{"formula": "Al₂PSb", "sg": "R3m", "case": "P = 2 GPa", "xc": "GGA-PBEsol", "volume [Å³/atom]": 23.8}
{"formula": "lanthanum oxyselenide (La₂O₂Se)", "sg": "I4/mmm", "case": "+1% equibiaxial strain in (001)", "xc": "GGA-PBEsol", "volume [Å³/atom]": 20.2, "measured": "unstrained La2O2Se (P-3m1): volume = 20.44 Å³/atom (diffraction)"}
{"formula": "Pt₃Ir", "sg": "I4/mmm", "xc": "r²SCAN", "volume [Å³/atom]": 15.0}
{"formula": "HgP2", "sg": "P63/mmc", "case": "at 2 GPa", "xc": "r2SCAN+D3(BJ)", "remark": "without LO-TO splitting", "highest zone-center phonon frequency [cm-1]": 547}
{"formula": "BiIn₂LiI₆", "sg": "R3", "xc": "GGA-PBEsol", "bulk modulus [GPa]": 9}
{"formula": "ZrPd3Si2", "sg": "P6/mmm", "xc": "GGA-PBEsol", "density of states within about 0.2 eV of the Fermi level [states/eV per atom]": 1.009, "shear modulus (Hill average) [GPa]": 50.68, "Young's modulus (Hill average) [GPa]": 138.8, "elastic constant C11 [GPa]": 215.9, "elastic constant C12 [GPa]": 133.8, "elastic constant C13 [GPa]": 157.6}
{"formula": "PbGeTe₄", "sg": "I422", "case": "+1% equibiaxial strain in (001)", "xc": "GGA-PBEsol", "volume [Å³/atom]": 29.9}
{"formula": "Ga₆PAs₅", "sg": "P-4m2", "xc": "GGA-PBEsol", "remark": "without LO-TO splitting", "highest zone-center phonon frequency [cm-1]": 350}
{"formula": "Ba3Lu2O6", "sg": "I4/mmm", "xc": "r2SCAN+D3(BJ)-ATM", "lowest optical phonon at the zone centre (negative if imaginary) [cm⁻¹]": 54.57, "mean electronic relative permittivity": 3.936, "long-wavelength refractive index (mean over directions)": 1.984, "birefringence (extraordinary less ordinary index)": 0.060}
{"formula": "SnMgTe₂", "sg": "R-3m", "xc": "HSE12s", "calculated band gap [eV]": 0.00}
{"formula": "BeZnSe2", "sg": "P-4m2", "xc": "MACE-MPA-0 (machine-learned potential)", "volume [Å³/atom]": 20.5}
{"formula": "CdGeN2", "sg": "R-3m", "xc": "GGA-PBEsol", "volume [Å³/atom]": 15.9}
{"formula": "Ga₄InN₅", "sg": "R3m", "xc": "HSE", "lowest optical phonon at the zone centre (negative if imaginary) [cm⁻¹]": 70.17}
{"formula": "LiNa₂OCl", "sg": "P4/mmm", "xc": "r²SCAN", "formation energy [eV/atom]": -1.82}
{"formula": "CuYS₂", "sg": "Cm", "xc": "HSE", "volume [Å³/atom]": 20.6, "measured": "CuYS2 (Pnma): volume = 21.06 Å³/atom (diffraction)"}
{"formula": "VTi₃Zr₂O₂", "sg": "Imm2", "case": "-3.6% uniaxial deformation along [010]", "xc": "WC", "calculated band gap [eV]": 0.00}